{"formula": "TiSiC2", "sg": "R3m", "xc": "TASK", "calculated smallest direct gap [eV]": 1.956}
{"formula": "SrBe2PAs", "sg": "I4mm", "xc": "TM", "calculated smallest direct gap [eV]": 0.643}
{"formula": "Ba2MgS2Br2", "sg": "I4/mmm", "xc": "PBEsol+D3(BJ)", "calculated smallest direct gap [eV]": 2.755}
{"formula": "NbVO5", "sg": "Pmn21", "xc": "DFT (PBEsol)", "calculated smallest direct gap [eV]": 2.013}
{"formula": "Al3B2As5", "sg": "Imm2", "xc": "HSEsol", "calculated smallest direct gap [eV]": 1.403, "hole mass (harmonic mean over directions) [m_e]": 0.238}
{"formula": "ordered AuBr0.5I0.5", "sg": "P4_2cm", "xc": "DFT-LDA", "calculated smallest direct gap [eV]": 1.360}
{"formula": "beta-LiAlO2", "xc": "HSE06 hybrid DFT", "calculated smallest direct gap [eV]": 7.097}
{"formula": "LiZnP", "sg": "P4/nmm", "xc": "mBJ", "calculated smallest direct gap [eV]": 1.984}
{"formula": "RbKO2", "sg": "C2/c", "case": "+0.75% uniaxial strain along [001]", "xc": "r2SCAN meta-GGA", "calculated smallest direct gap [eV]": 2.768}
{"formula": "CaAl2Si2-type BaMg2As2", "xc": "DD-RSH-CAM", "calculated smallest direct gap [eV]": 2.139}
{"formula": "LiZrRhSi", "sg": "F-43m", "xc": "HSE06 hybrid DFT", "calculated smallest direct gap [eV]": 2.643}
{"formula": "tetragonal BaMoO4", "xc": "HSE06@PBE", "calculated smallest direct gap [eV]": 5.885, "lab value": "optical gap = 4.47 eV (scheelite, powder, ball-milled 30 min at 850 rpm, crystallite size 27 nm, UV-Vis absorption)"}
{"formula": "SrHfO3", "sg": "Cmcm", "case": "+3% biaxial strain in the (001) plane, other dimensions held", "xc": "revTPSS", "calculated smallest direct gap [eV]": 3.267, "lab value": "SrHfO3 (Pnma): band gap = 6.1 eV (film, spectroscopic ellipsometry)"}
{"formula": "ordered Mg0.25Cd0.75S", "sg": "I-42m", "xc": "HSE06 hybrid DFT", "calculated smallest direct gap [eV]": 2.686}
{"formula": "Rh2O3(II)-type Ga2O3", "case": "+2% uniaxial strain parallel to [001]", "xc": "DFT-LDA", "calculated smallest direct gap [eV]": 2.606, "lab value": "unstrained Ga2O3 (β, C2/m): smallest direct gap = 4.9 eV (ARPES)"}
{"formula": "LiBaSb", "sg": "P-6m2", "xc": "r2SCAN meta-GGA", "calculated smallest direct gap [eV]": 1.029}
{"formula": "MgF2", "sg": "Pa-3", "case": "pressurized to 4 GPa", "xc": "EV93", "calculated smallest direct gap [eV]": 8.205, "lab value": "MgF2 (P42/mnm) at ambient pressure: band gap = 12.2 eV"}
{"formula": "GaB4As3PSb", "sg": "P1", "case": "-2.4% uniaxial strain along [100], other dimensions held", "xc": "DFT-LDA", "calculated smallest direct gap [eV]": 1.838}
{"formula": "Au2In2SeS3", "sg": "Cm", "xc": "TASK", "calculated smallest direct gap [eV]": 3.010}
{"formula": "MoSTe", "sg": "Cm", "case": "+3% uniaxial strain along [010], other dimensions held", "xc": "HSE06+D3(BJ)", "calculated smallest direct gap [eV]": 1.514, "energy relative to the unstrained cell [meV/atom]": 10.54, "uniaxial stress, positive in tension [GPa]": 5.354}
{"formula": "Si2C3", "sg": "C2/m", "xc": "GW (G₀W₀@r²SCAN)", "calculated smallest direct gap [eV]": 2.320}
{"formula": "YScAlN3", "sg": "P3m1", "xc": "DFT (PBEsol)", "calculated smallest direct gap [eV]": 1.408}
{"formula": "Al3PSb2", "sg": "P3m1", "case": "pressurized to 3 GPa", "xc": "HSE06 hybrid DFT", "calculated smallest direct gap [eV]": 1.108}
{"formula": "WS2", "sg": "P63/mmc", "case": "on the lattice of WSe2", "xc": "GW (G₀W₀@r²SCAN)", "calculated smallest direct gap [eV]": 1.901, "lab value": "WS2 (P63/mmc): smallest direct gap = 1.97 eV (roughly, as the A exciton's energy, at an unstated temperature, by spectroscopic ellipsometry, on exfoliated multilayer flakes)"}
{"formula": "Cu2InGaTe2Se2", "sg": "P1", "xc": "DFT (PBEsol)", "remark": "doubtful: the gap is so narrow that the bands may be crossed or inverted", "calculated smallest direct gap [eV]": 0.064}
{"formula": "CdBiSbTe", "sg": "R3m", "xc": "SCAN0", "calculated smallest direct gap [eV]": 1.389}
{"formula": "KBiSTe", "sg": "R3m", "xc": "DD-RSH-CAM", "calculated smallest direct gap [eV]": 2.190}
{"formula": "YTlSnI6", "sg": "P312", "xc": "evGW0@r²SCAN", "calculated smallest direct gap [eV]": 4.335}
{"formula": "ordered Sn0.2Ge0.4Si0.4", "sg": "Cm", "xc": "HSE06 hybrid DFT", "calculated smallest direct gap [eV]": 0.799, "hole mass (harmonic mean over directions) [m_e]": 0.134}
{"formula": "GeClI", "sg": "Pnma", "xc": "HSE06 hybrid DFT", "calculated smallest direct gap [eV]": 3.250}
{"formula": "K2GaBiO4", "sg": "P2/m", "xc": "r2SCAN meta-GGA", "calculated smallest direct gap [eV]": 2.557}
{"formula": "Cd5MgS5Se", "sg": "P3m1", "xc": "vdW-DF3-opt1", "calculated smallest direct gap [eV]": 1.114}